Task: estimate the r2SCAN result for TiSrGeO5 (Cc).
Answer: volume 12.8 Å³/atom
As measured, TiSrGeO5 (P21/c) has a volume of 12.75 Å³/atom (diffraction).

Q: What does vdW-DF-cx give for Sm(OH)S·2H2O (Cm)?
A: The volume is 11.3 Å³/atom.

Task: estimate the r2SCAN result for Zr2ThSbO4 (P4/mmm).
Answer: volume 15.5 Å³/atom

Q: What does r2SCAN give for Tl2MnGeTe4 (I-42m)?
A: The volume is 32.2 Å³/atom.
When it is measured, the volume is 30.70 Å³/atom (175 K, diffraction).

Task: estimate the r2SCAN+rVV10 result for copper(I) sulfide (P-3m1).
Answer: volume 14.3 Å³/atom
When Cu2S (P43212) is measured, the volume is 15.02 Å³/atom (diffraction).

Q: What does r2SCAN give for cesium metavanadate (Pbcm)?
A: The volume is 19.4 Å³/atom.
Experiment gives it a volume of 19.11 Å³/atom (diffraction).

Q: What does r2SCANh give for Mg2SiS4 (R-3) (no spin)?
A: The volume is 24.6 Å³/atom.

Task: estimate the r2SCAN+D4 result for Nb2I7Cl (Cc).
Answer: volume 36.4 Å³/atom

Q: What does r2SCAN+rVV10 give for PdICl (P21/c)?
A: The volume is 27.1 Å³/atom.

Task: estimate the r2SCAN+U result for FeAg2F6 (P21).
Answer: volume 14.8 Å³/atom

Q: What does r2SCAN give for lithium tetrafluoroborate (Cc)?
A: The volume is 14.9 Å³/atom.
As measured, LiBF4 (P3121) has a volume of 12.67 Å³/atom (200 K, diffraction).

Q: What does r2SCAN give for double perovskite cesium sodium bismuth chloride?
A: The volume is 32.2 Å³/atom.
Experimentally, it has a volume of 31.87 Å³/atom (298 K, diffraction).

Q: What does r2SCAN give for Ti2ThN4 (Fd-3m)?
A: The volume is 13.0 Å³/atom.

Q: What does r2SCAN give for Mn2Se3 (R-3m)?
A: The volume is 21.6 Å³/atom.

Task: estimate the r2SCAN result for CdAgF4 (C2/m).
Answer: volume 13.4 Å³/atom

Q: What does PBE give for PtIrSi (F-43m)?
A: The volume is 15.2 Å³/atom.